First-principles data

GGA-PBEsol predicts that Mg3Zn2Se2Te3 [R3m] ((10-10)-plane biaxial strain: +1%) has a lowest optical phonon at the zone centre (negative if imaginary) of 26.06 cm⁻¹. SevenNet-0+D3(BJ) (machine-learned potential) predicts that ThOHI [R-3m] has a lowest optical phonon at the zone centre (negative if imaginary) of 41.37 cm⁻¹. When BaSrCaF6 (alloy, Fm-3m) is measured, the refractive index is 1.4527 (at 633 nm, prism refractometer). GGA-PBEsol gives BaSrCaF6 [Imm2] a lowest optical phonon at the zone centre (negative if imaginary) of 96.12 cm⁻¹, a mean electronic relative permittivity of 2.361 and a long-wavelength refractive index (mean over directions) of 1.537. GGA-PBEsol gives Cu2HgSnSe2Te2 [Fmm2] (+1% uniaxial strain along [010]) a lowest optical phonon at the zone centre (negative if imaginary) of 33.01 cm⁻¹. GGA-PBEsol predicts that Mg3InGaO6 [R3m] has a lowest optical phonon at the zone centre (negative if imaginary) of 60.27 cm⁻¹, a mean electronic relative permittivity of 3.660, a long-wavelength refractive index (mean over directions) of 1.913 and a birefringence (extraordinary less ordinary index) of -0.057. GGA-PBEsol predicts that TaRh2Ga [I4/mmm] has a lowest optical phonon at the zone centre (negative if imaginary) of 126.7 cm⁻¹, a resistivity from phonons at 300 K (in the basal plane) of 72.05 μΩ cm, a resistivity from phonons at 300 K (along c) of 14.37 μΩ cm, an electron-phonon coupling constant λ of 0.284 and an electrons' mean free path at 300 K of 9.242 nm. r2SCAN+D3(BJ) predicts that PtPdTe3S [P3m1] has a lowest optical phonon at the zone centre (negative if imaginary) of 40.74 cm⁻¹. rev-vdW-DF2 gives HfRuIrAl [F-43m] (on the lattice of TiRuIrAl) a lowest optical phonon at the zone centre (negative if imaginary) of 199.7 cm⁻¹. vdW-DF3-opt2 gives indium monosulfide (InS) [Fmm2] a lowest optical phonon at the zone centre (negative if imaginary) of 39.17 cm⁻¹. rVV10 gives InAl2Se3 [C2/m] a lowest optical phonon at the zone centre (negative if imaginary) of 46.54 cm⁻¹. GGA-PBEsol gives Mn2IrB2 [Cmmm] a lowest optical phonon at the zone centre (negative if imaginary) of 129.1 cm⁻¹. GGA-PBEsol predicts that InGaB2N4 [I-42m] (1.5 GPa) has a lowest optical phonon at the zone centre (negative if imaginary) of 206.1 cm⁻¹, a mean lattice thermal conductivity at 300 K of 40.06 W/(m K), a lattice thermal conductivity across the c axis at 300 K of 40.53 W/(m K), a lattice thermal conductivity along the c axis at 300 K of 39.11 W/(m K) and a mean lattice thermal conductivity at 300 K with a single isotope of each element of 40.83 W/(m K).